DFT results

In5Al3P7As (Cm), +3% biaxial strain in the (001) plane, other dimensions held by DFT-PBEsol => average nearest-neighbour interatomic distance 2.502 angstrom, minimum first-shell distance around In 2.577 angstrom, maximum distance from In to its first-shell neighbors 2.648 angstrom
hexagonal TaTiN2 (P-6, #174), (0001) in-plane biaxial strain of -1.5% by DFT-PBEsol => ε_⊥ (normal to the (0001) plane) 0.656 %
Sr2EuIn7 (Cmcm) by PBE+U => lattice parameter a 5.083 angstrom, length of lattice vector b 12.05 angstrom, c 19.69 angstrom
cubic Ga2MnSi (Fm-3m, #225) by PET-OMat-S (machine-learned potential) (remark: not the ground state) => elastic tensor component C11 26.27 GPa, elastic tensor component C12 91.13 GPa, elastic tensor component C44 -5.71 GPa
L12 Ni3Fe (Pm-3m, #221), (001) in-plane biaxial strain of +2.4% by DFT-PBEsol => average DOS within approximately ±0.2 eV of the Fermi level 0.767 states/eV per atom, mean Fermi speed 3.130 10⁵ m/s, spin polarization near the Fermi level -60.70 %, largest local magnetic moment (spin contribution) 2.858 μB, strain energy E_s 9.848 meV/atom, average in-plane stress (tensile positive) 5.840 GPa; vs experiment: unstrained Ni3Fe (Pm-3m): ordered moment = 2.75 μB (for Fe, neutron diffraction)
8H-SiC (P63mc), +0.8% biaxial strain in the (0001) plane by DFT-PBE => harmonic mean of the directional hole effective masses 0.612 m_e, strain energy E_s 1.934 meV/atom, average in-plane stress (tensile positive) 4.466 GPa; vs experiment: SiC (6H, P63mc): hole mass = 1 m_e (p-type, Hall measurements)
PbSnNb2O6 (P4/mmm) by MACE-MPA-0 (machine-learned potential) => ΔH_f -2.02 eV atom⁻¹
rhombohedral NaPF6 (R-3, #148), at the lattice parameters of NaAsF6 by BLYP => computed minimum vertical band gap 7.263 eV
monoclinic ordered Sc0.75In0.25N (C2/m, #12) by GLLB-SC => harmonic mean of the directional hole effective masses 0.701 m_e
tetragonal HfW2VO8 (P-4m2, #115), at the lattice parameters of HfTi2VO8 by LAK => magnetization M 0.14 Bohr magnetons per atom
YBa2Cu3O7 (Pmmm), -4.5% biaxial strain in the (010) plane by DFT-PBEsol => maximum distance from Y to its first-shell neighbors 2.392 angstrom, ε_⊥ (normal to the (010) plane) 4.068 %
WReO6 (P4/mmm) by DFT-PBE => lattice parameter a 5.374 angstrom, c 3.798 angstrom, mass per unit volume 7.056 g/cc, average nearest-neighbour interatomic distance 1.886 angstrom, minimum first-shell distance around W 1.899 angstrom, maximum distance from W to its first-shell neighbors 1.921 angstrom
monoclinic CaPbZrTiO6 (Pm, #6), (010) in-plane biaxial strain of +2% by DFT-PBEsol (remark: doubtful) => m_e* 1.07 m_e
orthorhombic ZrSiO4 (P2_12_12, #18) by r2SCAN+rVV10 => harmonic mean of the directional hole effective masses 1.504 m_e
tetragonal Pb2ZnTe3 (I4/mmm, #139) by PET-MAD-S 1.6 (machine-learned potential) => ΔH_f -0.37 eV atom⁻¹
monoclinic Ir2PdNiSi4 (Pm, #6), +1.5% shear deformation between [100] and [010] by DFT-PBE => average DOS within approximately ±0.2 eV of the Fermi level 0.261 states/eV per atom, strain energy E_s 0.846 meV/atom, τ_shear 1.267 GPa
CdZnS2 (P3m1), +2% biaxial strain in the (0001) plane, other dimensions held by DFT-PBEsol (remark: doubtful) => average ε_∞ 6.206, isotropically averaged refractive index n(λ → ∞) 2.491
rhombohedral ScIn3O6 (R-3, #148) by WC (remark: doubtful) => harmonic mean of the directional hole effective masses 2.364 m_e
rhombohedral ScGa2AlS6 (R3, #146) by PET-MAD-S 1.6 (machine-learned potential) => incompressibility 93 GPa
monoclinic ordered Sn0.5Ge0.5SSe (Pm, #6), +2.4% [001] uniaxial strain by B3LYP => computed minimum vertical band gap 1.540 eV
trigonal Cd2AsI (P3m1, #156) by PW91 => average DOS within approximately ±0.2 eV of the Fermi level 0.150 states/eV per atom, mean Fermi speed 4.079 10⁵ m/s
orthorhombic Zn3CTe (Pmmm, #47), at 16 gigapascals by DFT (LDA) => volume 14.4 Å³/atom
rhombohedral Al4C3, -1% [0001] uniaxial strain by DFT-PBE => average transverse strain 0.126 %
wurtzite MgO by rigid-ion Morse (force field) => shear modulus (VRH average) 28.01 GPa, VRH Young's modulus 77.74 GPa, elastic tensor component C11 171.6 GPa, elastic tensor component C12 116.5 GPa, elastic tensor component C13 103.4 GPa, elastic tensor component C33 108.8 GPa; vs experiment: MgO (cubic, Fm-3m): Young's modulus = 300 GPa (polycrystal, 293 K); MgO (periclase, Fm-3m): shear modulus = 130 GPa (298 K)